Simulation summary

| Crystal | Space group | Case | Theory | Volume [Å³ per atom] | expt. |
|---|---|---|---|---|---|
| Mg$_{2}$TeS | Cm | - | PBEsol | 27.4 | - |
| Rb$_{2}$HfBr$_{4}$I$_{2}$ | C2/m | -1.2% axial strain in the [010] direction | PBEsol | 36.2 | - |
| In$_{2}$Ga$_{4}$AlP$_{7}$ | Imm2 | +1% axial strain in the [100] direction | PET-MAD-S 1.6 (machine-learned potential) | 21.9 | - |
| PNO$_{2}$Br$_{6}$ | C2/m | - | LDA | 22.4 | - |
| Pt$_{2}$Cu$_{2}$AsPS$_{4}$ | Cm | - | vdW-DF-cx | 17.1 | - |
| SrAg$_{2}$Al | R3m | - | r²SCAN+SOC | 25.4 | - |
| T2-MgAl$_{2}$C$_{2}$ | - | - | PBEsol | 11.4 | volume = 11.49 Å³/atom (298 K, diffraction) |
| Sb2ScAlO6 | R3m | - | PET-MAD-S 1.6 (machine-learned potential) | 13.0 | - |
| WPt$_{5}$ | P$\bar{6}$2m | - | optB88-vdW | 15.7 | - |
| Ti$_{6}$Ga$_{2}$C | P4/mmm | - | HSE06 | 15.0 | - |
| IrIn$_{2}$ | I4/mcm | - | LDA | 19.2 | - |
| BaYF$_{5}$ | P4/mmm | -2.25% (001) biaxial strain | BLYP | 14.8 | - |
| CaBeSbH | P3m1 | - | LAK | 17.8 | - |
| Ta$_{2}$VSi$_{2}$Ge | Cmmm | - | optPBE-vdW | 15.6 | - |
| MnCuAl | P4/nmm | - | PBEsol | 11.7 | - |
| BAl3P2As2 | Pmm2 | - | SCAN+rVV10 | 19.1 | - |